DFT results

crystal & space group & case & method & remark & result & lab value \\
\hline
zinc-blende boron phosphide & - & - & DFT-LDA & - & polycrystalline shear modulus in the Voigt-Reuss-Hill approximation 167.9 GPa; Young's modulus (Voigt–Reuss–Hill average) 381.3 GPa; elastic stiffness constant C$_{11}$ 355.9 GPa; elastic stiffness constant C$_{12}$ 83.85 GPa; elastic stiffness constant C$_{44}$ 193.2 GPa & shear modulus = 136 GPa, Young's modulus = 324 GPa, C11 = 315 GPa (cubic, single crystal, 298 K), C12 = 100 GPa (293 K), C44 = 190 GPa (single crystal, picosecond interferometry at room temperature) \\
PrTiO2S & P4/mmm & - & MACE-MPA-0 (machine-learned potential) & not the ground state & polycrystalline shear modulus in the Voigt-Reuss-Hill approximation 46.26 GPa; Young's modulus (Voigt–Reuss–Hill average) 125.3 GPa; elastic stiffness constant C$_{11}$ 261.3 GPa; elastic stiffness constant C$_{12}$ 158.6 GPa; elastic stiffness constant C$_{13}$ 70.25 GPa; elastic stiffness constant C$_{33}$ 205.0 GPa & - \\
In3P2As & I-4m2 & - & GFN1-xTB (tight binding) & - & polycrystalline shear modulus in the Voigt-Reuss-Hill approximation 20.86 GPa; Young's modulus (Voigt–Reuss–Hill average) 56.30 GPa; elastic stiffness constant C$_{11}$ 95.58 GPa; elastic stiffness constant C$_{12}$ 38.89 GPa; elastic stiffness constant C$_{13}$ 52.63 GPa; elastic stiffness constant C$_{33}$ 81.74 GPa & - \\
Sn2GeSi5 & Pm & - & GFN1-xTB (tight binding) & - & polycrystalline shear modulus in the Voigt-Reuss-Hill approximation 29.29 GPa; Young's modulus (Voigt–Reuss–Hill average) 76.21 GPa; Poisson's ratio (Hill) 0.301; Vickers hardness H$_V$ from an empirical formula 4.422 GPa; isotropic aggregate V$_P$ 5.168 km s⁻¹; shear sound speed (polycrystalline) 2.757 km s⁻¹ & - \\
CaGe2 & P63mc & - & DFT-LDA & - & polycrystalline shear modulus in the Voigt-Reuss-Hill approximation 38.31 GPa; Young's modulus (Voigt–Reuss–Hill average) 94.16 GPa; energy difference ΔE with respect to the R$\bar{3}$m phase 0.49 meV per atom; Poisson's ratio (Hill) 0.229; isotropic aggregate V$_P$ 4.868 km s⁻¹; shear sound speed (polycrystalline) 2.886 km s⁻¹ & - \\
In2GaP2As & P3m1 & - & r²SCAN & - & polycrystalline shear modulus in the Voigt-Reuss-Hill approximation 37.99 GPa; Young's modulus (Voigt–Reuss–Hill average) 96.39 GPa; elastic stiffness constant C$_{11}$ 126.4 GPa; elastic stiffness constant C$_{12}$ 43.66 GPa; elastic stiffness constant C$_{13}$ 36.23 GPa & - \\
SnSi5C4Ge2 & P3m1 & - & PET-OMat-S (machine-learned potential) & - & polycrystalline shear modulus in the Voigt-Reuss-Hill approximation 56.83 GPa; Young's modulus (Voigt–Reuss–Hill average) 147.4 GPa; elastic stiffness constant C$_{11}$ 187.3 GPa; elastic stiffness constant C$_{12}$ 66.76 GPa; elastic stiffness constant C$_{13}$ 82.95 GPa; elastic stiffness constant C$_{33}$ 271.1 GPa & - \\
CdI2-type hafnium diselenide & - & - & PBE+D3(BJ) & - & polycrystalline shear modulus in the Voigt-Reuss-Hill approximation 27.48 GPa; Young's modulus (Voigt–Reuss–Hill average) 66.15 GPa; elastic stiffness constant C$_{11}$ 120.6 GPa; elastic stiffness constant C$_{12}$ 23.37 GPa; elastic stiffness constant C$_{13}$ 9.09 GPa & - \\
AlRuLa$_2$O$_6$ & P4/mmm, #123 & - & MACE-MPA-0 (machine-learned potential) & - & polycrystalline shear modulus in the Voigt-Reuss-Hill approximation 69.51 GPa; Young's modulus (Voigt–Reuss–Hill average) 186.6 GPa; elastic stiffness constant C$_{11}$ 284.0 GPa; elastic stiffness constant C$_{12}$ 168.0 GPa; elastic stiffness constant C$_{13}$ 138.1 GPa; elastic stiffness constant C$_{33}$ 314.9 GPa & - \\
SbAlSe$_2$Te & R3m, #160 & - & PBE+D3(BJ) & - & polycrystalline shear modulus in the Voigt-Reuss-Hill approximation 17.91 GPa; Young's modulus (Voigt–Reuss–Hill average) 46.39 GPa; elastic stiffness constant C$_{11}$ 81.15 GPa; elastic stiffness constant C$_{12}$ 37.11 GPa; elastic stiffness constant C$_{13}$ 20.26 GPa & - \\
ordered GeS$_{1.5}$Se$_{0.5}$ & P3m1, #156 & - & MACE-MPA-0+D3(BJ) (machine-learned potential) & - & polycrystalline shear modulus in the Voigt-Reuss-Hill approximation 22.46 GPa; Young's modulus (Voigt–Reuss–Hill average) 58.21 GPa; elastic stiffness constant C$_{11}$ 140.8 GPa; elastic stiffness constant C$_{12}$ 57.38 GPa; elastic stiffness constant C$_{13}$ 14.69 GPa; elastic stiffness constant C$_{33}$ 49.12 GPa & - \\
cubic Cu2Se & Fm-3m & - & PET-OMat-S (machine-learned potential) & - & polycrystalline shear modulus in the Voigt-Reuss-Hill approximation 6.14 GPa; Young's modulus (Voigt–Reuss–Hill average) 17.97 GPa; elastic stiffness constant C$_{11}$ 86.86 GPa; elastic stiffness constant C$_{12}$ 80.11 GPa; elastic stiffness constant C$_{44}$ 9.15 GPa; Poisson's ratio (Hill) 0.464 & - \\
wurtzite AlP & P63mc & - & RPBE+D3 & - & polycrystalline shear modulus in the Voigt-Reuss-Hill approximation 45.98 GPa; Young's modulus (Voigt–Reuss–Hill average) 117.1 GPa; elastic stiffness constant C$_{11}$ 153.1 GPa; elastic stiffness constant C$_{12}$ 59.38 GPa; elastic stiffness constant C$_{13}$ 42.36 GPa & - \\
MgSnO3 & R3m & - & rigid-ion Morse (force field) & doubtful: the cell is unstable against strain in DFT & polycrystalline shear modulus in the Voigt-Reuss-Hill approximation 64.46 GPa; Young's modulus (Voigt–Reuss–Hill average) 165.7 GPa; elastic stiffness constant C$_{11}$ 236.5 GPa; elastic stiffness constant C$_{12}$ 88.67 GPa; elastic stiffness constant C$_{13}$ 72.64 GPa; elastic stiffness constant C$_{33}$ 220.7 GPa & - \\
In2GaAl3N6 & Cm & - & PET-MAD-S 1.6+D3(BJ) (machine-learned potential) & - & polycrystalline shear modulus in the Voigt-Reuss-Hill approximation 96.29 GPa; Young's modulus (Voigt–Reuss–Hill average) 246.3 GPa & - \\
wurtzite silicon carbide & - & wurtzite-type initial configuration & PBEsol+D3(BJ) & - & polycrystalline shear modulus in the Voigt-Reuss-Hill approximation 185.2 GPa; Young's modulus (Voigt–Reuss–Hill average) 435.9 GPa; elastic stiffness constant C$_{11}$ 506.2 GPa; elastic stiffness constant C$_{12}$ 114.1 GPa; elastic stiffness constant C$_{13}$ 55.94 GPa & SiC (4-layer polytype, P63mc): Young's modulus = 440 GPa (ceramic, mixed 4H/6H, powder with 0.22 wt% O, 3.19 g/cm3); SiC (phase not stated): shear modulus = 168 GPa (298 K) \\